compound  space group  system  theory  remark  result  expt.
ordered Si0.5Sn0.5  No. 186  -  PBE  -  energy of formation 0.17 eV/atom  -
LiAlCl4  -  sheet  PBE  without LO-TO splitting  top optical phonon 473 cm-1  -
ordered Al0.25Ga0.75P  No. 160  -  PBEsol  -  density 3.703 g/cm³; mean distance to the nearest neighbour 2.356 Å; lattice constant a 3.850 Å; lattice constant c 37.73 Å; mean distance from the Al site to its 4 nearest neighbours 2.361 Å  -
MnTi2ZrO6  R3  -  PBEsol  doubtful  density of states within about 0.2 eV of the Fermi level 0.273 states/eV per atom; spin polarisation near the Fermi level -84.97 %; largest spin moment on one atom 4.077 μB  -
GeN4Si2  No. 6  -  GFN1-xTB (tight binding)  -  volume 11.8 Å³/atom  -
La3O6Y  No. 156  +0.5% (0001) biaxial strain  PBE  -  theoretical smallest direct gap 3.978 eV  -
BiPPbSn  No. 160  -  PBEsol  -  density of states within about 0.2 eV of the Fermi level 0.410 states/eV per atom; mean Fermi velocity 7.049 10⁵ m/s  -
ordered Ga0.5Al0.5N  No. 156  -  r2SCAN  -  theoretical smallest direct gap 3.378 eV  -
beta-N4Si3  -  starting from the P63 structure  PBE  -  bulk modulus 235 GPa  bulk modulus = 259 GPa (single crystal, from elastic constants measured by Brillouin scattering)
LaCo2As2  I4/mmm  -  PBEsol  -  lattice constant a 4.027 Å; lattice constant c 10.23 Å; density 8.141 g/cm³; mean distance to the nearest neighbour 2.491 Å; shortest distance from As to its first shell of neighbours 2.320 Å; longest distance from As to its first shell of neighbours 2.320 Å  a = 4.044, c = 10.52 Å (298 K, diffraction)
Sr2HfPbO6  P4/mmm  -  PBE  -  mean electron mass 0.20 m_e  -
Hf2N2S  No. 194  -  SevenNet-l3i5 (machine-learned potential)  -  elastic constant C44 62.06 GPa; Poisson's ratio (Hill average) 0.332; longitudinal speed of sound in a polycrystal 5.075 km/s; transverse speed of sound in a polycrystal 2.543 km/s; elastic Debye temperature 349.7 K  -